Simulation summary

[AFQMC] NaH [#160]: cohesive energy of the solid = 1.988 eV/atom; vs measured: NaH (Fm-3m): cohesive energy = 1.98 eV per atom
[DFT-HSE06] Fe₄Y₂Si₃Ge [#38], +2.4% biaxial strain in the (001) plane: theoretical band gap = 0.00 eV
[vdW-DF3-opt1] PbZnCu₂Se₄ [#121]: electronic DOS in a window of about ±0.2 eV centered on the Fermi energy = 0.314 states/eV per atom
[SevenNet-0+D3(BJ) (machine-learned potential)] GaSeBr [#11] (remark: doubtful: it relaxed to a cell whose proportions differ from the given one's by over 8%): atomic volume = 28.0 Å^3/atom
[DFT-PBEsol] InGa₃NAs₃ [#38]: E_f = -0.03 eV/atom
[HISS+SOC] SnAu₂Zn [#225], on the lattice of MgAu2Sn: electronic DOS in a window of about ±0.2 eV centered on the Fermi energy = 0.394 states/eV per atom, mean magnitude of the group velocity on the Fermi surface = 11.67 10⁵ m/s
[r²SCAN+SOC] CoSn2 [I4/mcm], +1.2% uniaxial strain along [100]: atomic volume = 18.1 Å^3/atom; vs measured: unstrained CoSn2 (I4/mcm): volume = 18.42 Å³/atom (diffraction)
[DFT-HSE06] SnMoW [#139], at 1.5 GPa: atomic volume = 18.3 Å^3/atom
[DFT (LDA)] Ti₂ZrN₃ [#123] (remark: doubtful: it includes the strain energy of another functional's geometry): E_f = -2.09 eV/atom
[r²SCAN+rVV10] AsSb₃Se₃Te₃ [#6]: density = 5.995 g cm⁻³, mean NN distance = 2.763 Å, lattice parameter along the a axis = 7.132 Å, b lattice parameter = 4.095 Å, unit-cell parameter c = 10.27 Å, angle between the a and c axes of the conventional cell = 101.8 degrees
[DFT-r2SCAN] Bi₂YLa [#12]: atomic volume = 34.2 Å^3/atom
[WC] PdCu5 [Cmmm]: theoretical band gap = 0.00 eV
[PET-OMat-S (machine-learned potential)] IrPbKH₆ [#156] (remark: doubtful: it relaxed to a cell whose proportions differ from the given one's by over 8%): bulk modulus = 13 GPa
[DFT-HSE06] Zn₂Ni₂CoFe₃N₂ [#69]: atomic volume = 11.2 Å^3/atom
[DFT-HSE06] SrLi₄P₂ [#166]: E_f = -0.92 eV/atom
[r²SCAN+rVV10] GaCo₂FeC [#123]: atomic volume = 10.5 Å^3/atom
[BEEF-vdW] Pd₅FeV₂ [#139]: electronic DOS in a window of about ±0.2 eV centered on the Fermi energy = 1.174 states/eV per atom, spin polarization near the Fermi level = -23.01 %, highest spin moment of any atom = 3.246 μB
[EAM (force field)] Cu₅Ag₂ [#139]: shear modulus (VRH average) = 29.18 GPa, modulus of elasticity (Hill average) = 80.69 GPa, single-crystal elastic constant C11 = 139.8 GPa, single-crystal elastic constant C12 = 84.53 GPa, single-crystal elastic constant C13 = 122.1 GPa, single-crystal elastic constant C33 = 154.1 GPa
[GFN1-xTB (tight binding)] Sn2GeSi9 [P3m1] (remark: without LO-TO splitting): highest optical phonon frequency at Γ = 454 1/cm
[optB88-vdW] SrO₂ [#71], at 5 GPa: atomic volume = 14.6 Å^3/atom; vs measured: SrO2 (I4/mmm) at ambient pressure: volume = 13.76 Å³/atom (diffraction)
[DD-RSH-CAM] CdNa₂SiSe₄ [#82]: theoretical E_g (direct) = 3.802 eV
[optB88-vdW] Ga₃InP₂Sb₂ [#156], +3% biaxial strain in the (0001) plane, other dimensions held: electronic DOS in a window of about ±0.2 eV centered on the Fermi energy = 0.056 states/eV per atom
[DFT (LDA)] RhYLiSb [#216]: directional harmonic mean hole mass ⟨1/m_h*⟩⁻¹ = 0.322 mₑ
[r²SCAN+D4+SOC] AlCuMg₂Se₄ [#121], +3% biaxial strain in the (100) plane: energy difference ΔE with respect to the unstrained lattice = 7.731 meV atom⁻¹, average in-plane normal stress (+ tensile, − compressive) = 1.711 GPa
[DFT-PBEsol] Al₄InP₄As [#160], +1% uniaxial strain along [1-100]: lowest zone-center optical phonon frequency (negative if imaginary) = 47.85 1/cm, mean clamped-ion dielectric constant = 9.000, directionally averaged long-wavelength refractive index = 3.000
[optB88-vdW] Zn₃La [#194]: atomic volume = 21.4 Å^3/atom
[PET-OMAD-S (machine-learned potential)] SnZrYC [#187] (remark: without LO-TO splitting): highest optical phonon frequency at Γ = 475 1/cm
[r²SCAN+SOC] ScHfP2 [I41/amd]: electronic DOS in a window of about ±0.2 eV centered on the Fermi energy = 0.323 states/eV per atom
[r²SCAN+rVV10] Mo3S2Se4 [P-3m1]: lowest zone-center optical phonon frequency (negative if imaginary) = 19.26 1/cm
[AM05] PtIrRuTi [#47]: electronic DOS in a window of about ±0.2 eV centered on the Fermi energy = 0.771 states/eV per atom, mean magnitude of the group velocity on the Fermi surface = 4.444 10⁵ m/s
[DFT-HSE06] YCu3Ga2 [Cmmm], on the lattice of YCu3Al2: theoretical band gap = 0.00 eV
[TM] AlGaCaSe₄ [#63]: E_f = -1.05 eV/atom